{"formula": "tetragonal O4SmV", "sg": "I41/a", "xc": "r2SCAN", "G [GPa]": 61, "tensile modulus [GPa]": 162}
{"formula": "cubic CoCuSnTi", "sg": "F-43m", "xc": "r2SCAN", "G [GPa]": 42, "tensile modulus [GPa]": 116}
{"formula": "cubic BePaRh3", "sg": "Pm-3m", "xc": "r2SCAN", "G [GPa]": 58, "tensile modulus [GPa]": 158}
{"formula": "HfNF", "sg": "Pbcm", "xc": "r2SCAN", "G [GPa]": 56, "tensile modulus [GPa]": 149}
{"formula": "ReO3-type F3Sc", "xc": "r2SCAN", "G [GPa]": 44, "tensile modulus [GPa]": 115}
{"formula": "monoclinic AlBeC2Sc", "sg": "P2/m", "xc": "r2SCAN", "G [GPa]": 162, "tensile modulus [GPa]": 375}
{"formula": "ceria (CeO2)", "xc": "r2SCAN", "G [GPa]": 78, "tensile modulus [GPa]": 206, "observed": "shear modulus 82.7 GPa (cubic fluorite, ceramic, ultrasonic shear sound speed and XRD density), Young's modulus 249 GPa (fluorite, polycrystal, 298 K)"}
{"formula": "ZnCo2O4", "sg": "Fd-3m", "xc": "r2SCAN", "G [GPa]": 92, "tensile modulus [GPa]": 243}
{"formula": "trigonal Li2O2Sr", "sg": "P-3m1", "xc": "r2SCAN", "G [GPa]": 54, "tensile modulus [GPa]": 133}
{"formula": "hexagonal HfS2Sr", "sg": "P63/mmc", "xc": "r2SCAN", "G [GPa]": 59, "tensile modulus [GPa]": 147}
{"formula": "monoclinic Li2O3Pd", "sg": "C2/m", "xc": "r2SCAN", "G [GPa]": 66, "tensile modulus [GPa]": 167}
{"formula": "LiRhO2", "sg": "Fd-3m", "xc": "r2SCAN", "G [GPa]": 51, "tensile modulus [GPa]": 137}
{"formula": "Zr2GaAl2Sn", "sg": "Pmma", "xc": "r2SCAN", "G [GPa]": 62, "tensile modulus [GPa]": 155}
{"formula": "W–4Os strained −1% glide", "xc": "VASP (PBE) with frozen cores", "shear modulus G [GPa]": 156, "C′ [GPa]": 163, "Peierls–Nabarro stress [GPa]": 0.697}
{"formula": "orthorhombic Be2O7Si2Sr", "sg": "Pmn21", "xc": "r2SCAN", "G [GPa]": 63, "tensile modulus [GPa]": 150}
{"formula": "cubic MgO6Pb2W", "xc": "r2SCAN", "G [GPa]": 72, "tensile modulus [GPa]": 185}
{"formula": "orthorhombic Ga2Zr", "sg": "Cmcm", "xc": "r2SCAN", "G [GPa]": 55, "tensile modulus [GPa]": 142}
{"formula": "β-MnO2", "sg": "P42/mnm", "xc": "r2SCAN+U", "G [GPa]": 119, "tensile modulus [GPa]": 308}
{"formula": "K2BeO2", "sg": "P21/c", "xc": "r2SCAN", "G [GPa]": 14, "tensile modulus [GPa]": 38}
{"formula": "PtTh2N2", "sg": "P-3m1", "xc": "r2SCAN", "G [GPa]": 50, "tensile modulus [GPa]": 133}
{"formula": "TaO(AsO4)", "sg": "Pnma", "xc": "r2SCAN", "G [GPa]": 44, "tensile modulus [GPa]": 119}
{"formula": "monoclinic MgMoO3", "sg": "C2/m", "xc": "r2SCAN", "G [GPa]": 61, "tensile modulus [GPa]": 157}
{"formula": "W-20Mo (ε_glide = −0.5%, ε_normal = +1%)", "xc": "VASP (PBE) with the Peierls-Nabarro model", "shear modulus G [GPa]": 144, "C′ [GPa]": 156, "Peierls–Nabarro stress [GPa]": 5.20}
{"formula": "monoclinic AlBe3C3Sc", "sg": "P21/m", "xc": "r2SCAN", "G [GPa]": 171, "tensile modulus [GPa]": 392}